According to DFT-LDA, HgBi2TiO6 (space group P4mm) has a mean atomic volume of 14.4 Å³ per atom. At the DFT (PBEsol) level, Sr2HfMnO6 (space group P4/mmm) (remark: not the ground state) shows a mean atomic volume of 12.4 Å³ per atom. According to DFT (PBE), In3Sb (space group Pmm2) has a mean atomic volume of 28.3 Å³ per atom. At the DFT (PBE) level, TiW2ZrSi4 (space group Pmm2) shows a mean atomic volume of 15.8 Å³ per atom. At the DFT-LDA level, MgCuO2 (space group P4mm) (remark: doubtful) shows a mean atomic volume of 9.9 Å³ per atom. According to PET-MAD-S 1.6 (machine-learned potential), Ga5AlN6 (space group Cm) (biaxial ε_∥ = +1.5%, (100) plane) has a mean atomic volume of 11.4 Å³ per atom. According to DFT (PBE), A15 V3Ga (space group Pm-3n) (at 4 GPa) has a mean atomic volume of 13.4 Å³ per atom. At the PET-OMat-S (machine-learned potential) level, AgCuCl2 (space group P3m1) (biaxial ε_∥ = +2.4%, (0001) plane) shows a mean atomic volume of 23.5 Å³ per atom. According to PET-MAD-S 1.6+D3(BJ) (machine-learned potential), karrooite (MgTi2O5) (space group Cmcm) (+0.5% biaxial strain in the (001) plane) has a mean atomic volume of 11.3 Å³ per atom. Experimentally, unstrained MgTi2O5 (Cmcm) has a volume of 11.37 Å³/atom (diffraction). At the DFT (PBEsol) level, AuCoIn2Sn6 (space group C2) shows a mean atomic volume of 22.9 Å³ per atom. At the DFT (r2SCAN) level, Mg3ZnS4 (space group C2/m) (+2.4% biaxial strain in the (010) plane) shows a mean atomic volume of 17.8 Å³ per atom. At the DFT (PBE) level, MgMn6Ga3As3 (space group P-6m2) (+0.8% biaxial strain in the (0001) plane) shows a mean atomic volume of 14.7 Å³ per atom. According to Stillinger-Weber (force field), ordered HgS0.5Se0.5 (space group P3m1) has a mean atomic volume of 26.6 Å³ per atom. At the rev-vdW-DF2 level, CdSnSe2 (space group P4mm) shows a mean atomic volume of 27.2 Å³ per atom. At the DFT (PBE) level, KGdIr2Se6 (space group P4/mmm) (biaxial ε_∥ = -1.2%, (001) plane) shows a mean atomic volume of 23.6 Å³ per atom. At the LAK level, GaBP2 (space group R3m) (biaxial ε_∥ = -1.5%, (0001) plane) shows a mean atomic volume of 15.9 Å³ per atom.